r2SCAN+rVV10 run on lithium metasilicate (Li2SiO3) (space group Cmc2_1) finished: shear modulus = 55 GPa, Young's modulus = 137 GPa
r2SCAN run on alumina (Al2O3) (space group Cc) finished: formation energy = -3.11 eV per atom [measured: Al2O3 (phase not stated): formation enthalpy -1676 kJ/mol (298.15 K)]
r2SCAN run on Fe6AlGe (space group P4/mmm) finished: shear modulus = 66 GPa, Young's modulus = 175 GPa
HSE06 run on Cd2Sb2O7 (space group Fd-3m) finished: calculated least direct gap = 2.47 eV, density = 7.08 g/cm³, energy above competing phases = -47 meV/atom
r2SCAN run on CuZn2AlS4 (space group I-4) finished: net magnetic moment = 0.00 μB per atom
HSE06 run on CaCTeO5 (space group Pbca) finished: calculated least direct gap = 5.48 eV
r2SCAN+U run on LaCu2O4 (space group C2/c) finished: bulk modulus = 156 GPa
r2SCAN run on GaTi8N4 (space group I4/m) finished: formation energy = -1.38 eV per atom
r2SCAN run on MnAl3 (space group I4/mmm), (112) surface finished: surface energy = 0.91 J/m²
r2SCAN+DMFT on the frontier bands at 600 K, paramagnetic run on K2VO3 (space group Cmcm) finished: gap of the paramagnet by DMFT on the frontier bands = 3.34 eV, lasting local moment by DMFT on the frontier bands = 1 μB
r2SCAN run on Ga2Ti5N3 (space group R-3m), (10-11) surface finished: surface energy = 1.96 J/m²
HSE06 run on ordered BeSe0.5S0.5 (space group P-4m2) finished: calculated least direct gap = 3.63 eV, calculated band gap with spin-orbit coupling = 3.29 eV
r2SCAN run on Fe2Pt (space group I4/mmm) finished: net magnetic moment = 0.00 μB per atom
HSE06 run on chalcopyrite BeSnAs2 finished: calculated band gap = 1.34 eV
r2SCAN run on TiCo7 (space group P-6m2) finished: volume = 11.1 Å³ per atom
r2SCAN run on h-LuFeO3 (space group P6_3cm) finished: density = 7.74 g/cm³, energy above competing phases = -9 meV/atom, cohesive energy = 6.29 eV/atom [measured: LuFeO3 (Pnma): density 8.46 g/cm³ (single crystal, X-ray density, X-ray diffraction)]
HSE06 run on orthorhombic barium bromide (space group Pnma) finished: calculated band gap = 5.34 eV
r2SCAN run on Fe8Co2Ga (space group C2/m), (100) surface finished: surface energy = 2.27 J/m²
r2SCAN run on Ca2LaTaO6 (space group P2_1) finished: volume = 13.6 Å³ per atom
r2SCAN run on LiSi2O4(OH) (space group C2/m) finished: net magnetic moment = 0.00 μB per atom
the RPA on formation and cohesion (on r2SCAN's orbitals) run on LiCaP (space group Pnma) finished: formation energy by the RPA = -1.16 eV per atom, cohesive energy by the RPA = 3.27 eV per atom
r2SCAN run on Sr-åkermanite (Sr2MgSi2O7) (space group P-421m) finished: shear modulus = 48 GPa, Young's modulus = 123 GPa
HSE06 run on CClF3 (space group Cmc21) finished: calculated band gap = 8.31 eV
r2SCAN run on lithium orthoantimonate (Li3SbO4) (space group P2/c) finished: formation energy = -2.02 eV per atom
HSE06 run on Sr2Sn (space group Fm-3m) finished: volume = 42.9 Å³ per atom [measured: Sr2Sn (Pnma): volume 37.94 Å³/atom (diffraction)]
r2SCAN run on KCu2S3 (space group Cmcm) finished: volume = 20.9 Å³ per atom
derived from r2SCAN and from AFQMC on cohesion (with the RPA's size correction) run on Ag2GaBS4 (space group I-4) finished: cohesive energy by AFQMC per volume = 0.2054 eV/Å³
HSE06 run on CdBe4Te5 (space group I-4m2) finished: calculated least direct gap = 2.48 eV
HSE06 run on Mn2FeTi3(PO4)6 (space group R3) finished: formation energy = -2.53 eV per atom
r2SCAN run on Ag2GeTeS2 (space group Cmc2_1) finished: formation energy = -0.22 eV per atom
r2SCAN run on ScGaO3 (space group P6_3cm) finished: density = 4.97 g/cm³, energy above competing phases = -1 meV/atom, cohesive energy = 6.05 eV/atom
r2SCAN+rVV10 run on Al3AsSe3 (space group Cm) finished: density = 3.86 g/cm³, energy above competing phases = 13 meV/atom, cohesive energy = 4.07 eV/atom